| formula | space group | system | measured | method | remark | result |
|---|---|---|---|---|---|---|
| LaCoNiAs2 | P4/nmm | - | - | DFT (PBEsol) | - | formation energy per atom -0.89 eV atom⁻¹ |
| tetragonal plumbous oxide | - | uniaxially strained by -1% along [110] | unstrained PbO (P4/nmm): smallest direct gap 2.84 eV (300 K, optical absorption) | LDA (VWN) | - | calculated minimum direct band gap 2.157 eV |
| FeNi4Zn3 | P4/mmm | -1% biaxial strain in the (001) plane | - | BEEF-vdW | - | density of states within about 0.2 eV of the Fermi energy 0.560 states/eV per atom; degree of spin polarisation around E_F -34.15 %; largest local magnetic moment (spin contribution) 2.765 μ_B; ΔE vs. the undeformed cell 0.925 meV/atom; direction-averaged in-plane stress σ_ip (positive for tension) -1.080 GPa |
| YNiAl3 | Pnma | +0.75% uniaxial strain along [010] | - | DFT-LDA | - | density of states within about 0.4 eV of the Fermi energy 0.453 states/eV per atom |
| Ni6Cu2Zn | Fmmm | - | - | HSE06 hybrid DFT | doubtful: the cell isn't fully relaxed | formation energy per atom -0.04 eV atom⁻¹ |
| PbI2 | - | sheet, +1% biaxial strain in its plane | - | WC | - | E_vac − E_CBM 3.97 eV |
| C2ClNO | P-1 | - | - | GLLB-SC | doubtful | effective mass of electrons 5.59 m0 |
| CsCaSbCl6 | P312 | -0.5% biaxial strain in the (0001) plane | - | HSE06 hybrid DFT | - | calculated band gap E_g 4.44 eV |
| ScZrTaO6 | P-31c | constrained to the ScTiTaO6 lattice | - | HLE17 | doubtful | effective mass of electrons 1.63 m0 |
| Hf2ZrSn2Se10 | P-3m1 | biaxially strained by +2% in the (0001) plane | - | rev-vdW-DF2 | - | calculated band gap E_g 0.25 eV |
| Pt4GeTe5 | R-3m | biaxially strained by -1.2% in the (11-20) plane | - | r2SCAN meta-GGA | - | density of states within about 0.2 eV of the Fermi energy 0.456 states/eV per atom; ΔE vs. the undeformed cell 3.395 meV/atom; direction-averaged in-plane stress σ_ip (positive for tension) -2.073 GPa |
| Ru2NiAl3 | P4/mmm | - | - | SCAN | - | density of states within about 0.2 eV of the Fermi energy 0.523 states/eV per atom |
| Hg5ZnS3Se3 | P3m1 | - | - | HSE06 hybrid DFT | - | calculated minimum direct band gap 0.236 eV |
| NbCo2 | P63/mmc | -0.5% uniaxial strain along [0001] | unstrained NbCo2 (Fd-3m): volume 12.95 Å³/atom (diffraction) | MACE-MPA-0 (machine-learned potential) | - | volume 12.8 Å3/atom |
| W3MoS8 | Imm2 | pressure: 2 GPa | - | DFT-LDA | - | harmonic average of the effective mass of holes over crystal directions 0.573 m0 |
| ScP (scandium monophosphide) | P-6m2 | - | ScP (Fm-3m): band gap 1.1 eV | WC | - | calculated band gap E_g 0.00 eV |
| NaMnAs2 | I4/mmm | at 1.5 GPa | - | HSE06 hybrid DFT | - | calculated band gap E_g 0.00 eV |
| Sn4Zr4CN | C2/m | - | - | PET-OMat-S (machine-learned potential) | - | formation energy per atom 0.29 eV atom⁻¹ |
| HfTa2C | Amm2 | - | - | SevenNet-l3i5 (machine-learned potential) | - | E_rel (reference: Cmmm ordering, 67% unlike pairs) 145.5 meV/atom |
| Lu2Pt3PdGa2 | P3m1 | - | - | HISS | - | calculated band gap E_g 0.00 eV |
| Co2Pt5Ni5 | C2/m | - | - | DFT (PBEsol) | - | volume 12.5 Å3/atom |
| Cd3Mg2S4Se | Imm2 | - | - | PET-MAD-S 1.6 (machine-learned potential) | - | softest optical mode frequency at q = 0 (negative if unstable) 56.69 cm-1 |
| InNbO4 (indium orthoniobate) | P2/c | - | - | r2SCAN meta-GGA | - | min. Nb–1NN distance 1.884 Å; longest Nb–neighbour distance in the first coordination sphere 2.156 Å |
| LuGaB2O6 | R-3 | biaxially strained by -1.5% in the (0001) plane | - | r2SCAN meta-GGA | - | strain component in the direction normal to (0001) 1.567 % |
| SnWSSe3 | Pm | - | - | r²SCAN+rVV10 | - | volume 23.8 Å3/atom |
| Mg2AgF5 | Cmcm | biaxially strained by +2% in the (001) plane | - | DFT (PBEsol) | - | ΔE vs. the undeformed cell 3.941 meV/atom; direction-averaged in-plane stress σ_ip (positive for tension) 2.487 GPa |
| Ga3B5N6As2 | Pmm2 | constrained to the Al3B5N6As2 lattice | - | vdW-DF-cx | - | density of states within about 0.4 eV of the Fermi energy 0.214 states/eV per atom |
| Cu6Sn | R-3m | (10-10)-plane biaxial strain: +2.25%, cell clamped out of plane | - | GFN1-xTB (tight binding) | - | ΔE vs. the undeformed cell 9.054 meV/atom; direction-averaged in-plane stress σ_ip (positive for tension) 4.103 GPa |
| CaIn2SiO6 | Cc | - | - | HSE06 hybrid DFT | - | calculated band gap E_g 3.73 eV |
| InGaZnO4 (indium gallium zinc oxide) | R3m | - | InGaZnO4 (R-3m): band gap 3.5 eV (single crystal) | B3LYP | - | calculated minimum direct band gap 3.277 eV |
| CuPTe3 | Cmc21 | - | - | HSE06 hybrid DFT | - | volume 26.6 Å3/atom |
| AgPb2GaS4 | Pmn21 | - | - | DFT (PBEsol) | - | harmonic average of the effective mass of holes over crystal directions 0.749 m0 |